Computed values

According to HSE, Be4CdTe5 (space group I-4) has a calculated least direct gap of 3.31 eV. At the phonons alone in r²SCAN, at 300 K level, Cu4KSe3 (space group P4/mmm) (spin-orbit: if heavy) shows a phonon-limited resistivity at 300 K in r2SCAN, with any correction for spin-orbit coupling of 81.78 μΩ cm and a mean free path of electrons at 300 K in r2SCAN, with any correction for spin-orbit coupling of 4.4 nm. At the Boltzmann equation in PET-MAD, on a structure that the potential relaxed and DFT didn't level, K5InSe4 (space group Pbca) (temperature: 300) shows a share of the lattice thermal conductivity that is tunnelling between modes at 300 K by the Boltzmann equation in a learned potential of 52.80 %, a share of the heat-carrying phonons' scattering that is by four-phonon collisions at 300 K by the Boltzmann equation in a learned potential of 10.2 %, a free path beyond which half of the heat is carried at 300 K by the Boltzmann equation in a learned potential of 11.8 nm, a lattice thermal conductivity along a at 300 K by the Boltzmann equation in a learned potential of 0.38 W/(m K), a lattice thermal conductivity along b at 300 K by the Boltzmann equation in a learned potential of 0.41 W/(m K) and a lattice thermal conductivity along c at 300 K by the Boltzmann equation in a learned potential of 0.39 W/(m K). At the r²SCAN level, AgScSe2 (space group P-3m1) shows a calculated least direct gap of 1.51 eV and a calculated band gap with spin-orbit coupling of 0.86 eV. At the r²SCAN+rVV10 level, AsSbTe3(100) surface (space group C2/m) shows an ionization energy of 4.84 eV. At the r²SCAN+rVV10 level, Mg2In4Se3S5 (space group Cm) shows a density of 4.57 g/cm³, an energy above competing phases of 20 meV/atom and a cohesive energy of 3.68 eV/atom. At the r²SCAN level, Mg4RhPd (space group P4/mmm) shows a bulk modulus of 69 GPa. According to r²SCAN, LiCu5AgBe3 (space group P4mm) has a density of 6.83 g/cm³, an energy above competing phases of 47 meV/atom, a cohesive energy of 3.59 eV/atom and a states at Fermi level of 0.26 per eV per atom. According to r²SCAN, As2CaO6 (space group C2/c) has an electronic permittivity by r2SCAN of 2.78. According to phonons alone in r²SCAN, at 300 K, B4HoV (space group P6/mmm) has a mean free path of electrons at 300 K in r2SCAN of 17.4 nm. At the HSE06, with r²SCAN's spin-orbit correction level, As2In3P (space group Cmc21) (wavelength: 850, thickness: 1500, diameter: 30, bias: 3, gap: HSE06, bands: hse06) shows a calculated band gap in the photodiode of 0.73 eV. According to r²SCAN, Ba3AgHgSb3 (space group P-6) has a formation energy of -0.97 eV/atom. At the r²SCAN+DMFT at 600 K level, magnesiochromite (Cr2MgO4) (double counting: following, kelvin: 600) shows a magnetic ions' share of the states at the poorer edge of the gap by DMFT, taken as 0 if there is no gap or a wide band sets it of 82 %. At the HSE level, FHf4In2N8Na3 (space group R-3m) shows a lattice thermal conductivity in its best direction at 300 K by the Boltzmann equation in HSE06 of 12.84 W/(m K). At the r²SCAN with independent particles and HSE06's gap level, HfMoO7Ti (space group Cmcm) (gap: HSE06, wavelength: 589, thickness: 500) shows a spread of the onset of absorption between polarisations of 2.07 eV, an absorption coefficient at 589 nm of 0.09 per μm, a limiting solar efficiency of a film 500 nm thick of 12.4 % and an electronic permittivity by independent particles of 5.41. At the r²SCAN level, O3Ti2 (space group Immm) shows a volume of 10.5 Å³/atom. As measured, O3Ti2 (R-3c) has a volume of 10.53 Å³/atom (diffraction). At the r²SCAN level, B2C2W (space group P-6m2) shows a shear modulus of 266 GPa and a Young's modulus of 629 GPa. At the r²SCAN level, MgSe4Zn3(102) surface (space group I-42m) shows an ionization energy of 6.11 eV. At the r²SCAN level, B2LiSi3 (space group Cm) shows a formation energy of 0.07 eV/atom. According to r²SCAN+rVV10, Br3Sc(11-20) surface (space group R-3c) has a surface energy of 0.38 J/m2. According to r²SCAN+rVV10, CoS2Zn (space group Pmc21) has a volume of 18.7 Å³/atom. According to r²SCAN, RuTa3(211) surface (space group Fm-3m) has a work function of 4.00 eV. According to r²SCAN+rVV10, Cl2F2Rb2Sn (space group Pnma) has a formation energy of -2.35 eV/atom. At the r²SCAN level, AgCu2Sc3Se6(100) surface (space group C2/m) shows a surface energy of 0.38 J/m2. According to r²SCAN+rVV10, Hg2Se6Ta3 (space group P-3m1) has a volume of 23.0 Å³/atom. According to r²SCAN, PdTe2 (space group Pa-3) has a net magnetic moment of 0.00 μB/atom. According to r²SCAN with the coupling to phonons, S4TaTi3 (space group P-6m2) has a Sommerfeld coefficient γ in r2SCAN of 12.04 mJ/(mol K²). At the r²SCAN+rVV10 level, Ba6LiS6ScTe4(10-10) surface (space group P-3) shows an ionization energy of 3.75 eV. According to r²SCAN, AgAs6 (space group R-3) has a net magnetic moment of 0.00 μB/atom. At the GGA-PBEsol level, Cl3Cu5S2(011) surface (space group C2) shows a surface energy of 0.24 J/m2. According to r²SCAN, BeO2Zn (space group Pna21) has a shear modulus of 89 GPa and a Young's modulus of 229 GPa. At the r²SCAN+rVV10 level, Ba6Pt2TlBi (space group Amm2) shows a formation energy of -0.76 eV/atom.